DFT results

crystal	space group	case	experiment	functional	result
InN	-	-	Vickers hardness = 11.2 GPa, Debye temperature = 660 K (wurtzite, calorimetric, calorimetry); InN (P63mc): C44 = 55 GPa (film, grazing-incidence inelastic x-ray scattering)	DFT-PBEsol	c44 48.19 GPa; Poisson's ratio (Voigt–Reuss–Hill average) 0.323; empirical Vickers hardness estimate 8.196 GPa; longitudinal sound velocity vl (polycrystalline) 5.481 km s⁻¹; isotropic aggregate VS 2.804 km s⁻¹; θD from elastic constants 375.1 K
TiIrCoAl	Pmmm	-	-	LAK	mean density of states in a window of roughly ±0.2 eV centred on EF 0.295 states/eV per atom; Fermi velocity averaged over the Fermi surface 4.139 10⁵ m/s; spin polarisation near the Fermi level 93.15 %; largest single-site spin moment (m_max) 1.399 Bohr magnetons
CdSc2O4	Fd-3m	-	-	MACE-MPA-0 (machine-learned potential)	bulk modulus B0 132 GPa
ordered Zr0.5Ti0.5O2	P-4m2	-	Zr0.5Ti0.5O2 (alloy, Pbcn): band gap = 3.65 eV (diffuse reflectance at room temperature)	r²SCAN0	computed bandgap energy 5.0 eV
Pb6C5Ge	P3m1	at 4.5 GPa	-	DFT-PBEsol	lattice parameter along the a axis 3.724 Å; unit-cell edge length c 19.11 Å; ρ_calc 9.952 g cm⁻³; average nearest-neighbor distance 2.285 Å; mean first-shell distance at the Pb site 2.266 Å
InScO3	P63/mmc	on the lattice of InGaO3	-	DFT-PBE	static dielectric constant ε0 14
ZrTaWSi6	P2	-	-	r²SCAN+rVV10	mean density of states in a window of roughly ±0.2 eV centred on EF 0.287 states/eV per atom
LaLuO3	Pnma	+1.6% biaxial strain in the (010) plane	-	MACE-MPA-0 (machine-learned potential)	energy relative to the unstrained structure 5.968 meV atom⁻¹; average in-plane stress (tensile positive) 4.011 GPa
ordered In0.75Ga0.25Se	P3m1	-	-	PET-OMat-S+D3(BJ) (machine-learned potential)	ΔEf -0.5 eV/atom
ordered Sr0.5Ca0.5RuO3	I-42m	biaxially strained by +1% in the (001) plane, cell otherwise fixed	-	SevenNet-l3i5 (machine-learned potential)	energy relative to the unstrained structure 2.407 meV atom⁻¹; average in-plane stress (tensile positive) 3.165 GPa
Pb2TiMnO6	P4/mmm	biaxially strained by +2% in the (001) plane, cell otherwise fixed	-	DFT-PBE	average nearest-neighbor distance 2.123 Å; d_min(Mn–first shell) 1.899 Å; maximum first-shell bond length around manganese 2.007 Å
BiAl3O6	R3	-	-	DFT-PBE	c13 81.78 GPa; c33 291.8 GPa; c44 73.09 GPa; Poisson's ratio (Voigt–Reuss–Hill average) 0.285; longitudinal sound velocity vl (polycrystalline) 6.799 km s⁻¹; isotropic aggregate VS 3.731 km s⁻¹
LaScTa2O8	Cm	+1.5% biaxial strain in the (001) plane	-	MACE-MPA-0+D3(BJ) (machine-learned potential)	V/N 14 Å^3/atom
TbNi5Sn	P6_3/mmc	-	-	DFT-PBE	ΔEf -0.4 eV/atom
CaCuS2	P4/mmm	-	-	SevenNet-0 (machine-learned potential)	c44 6.10 GPa; Poisson's ratio (Voigt–Reuss–Hill average) 0.368
Pb3HfTi2O9	Cm	-	-	DFT (LDA)	isotropic aggregate VS 2.190 km s⁻¹; θD from elastic constants 315.0 K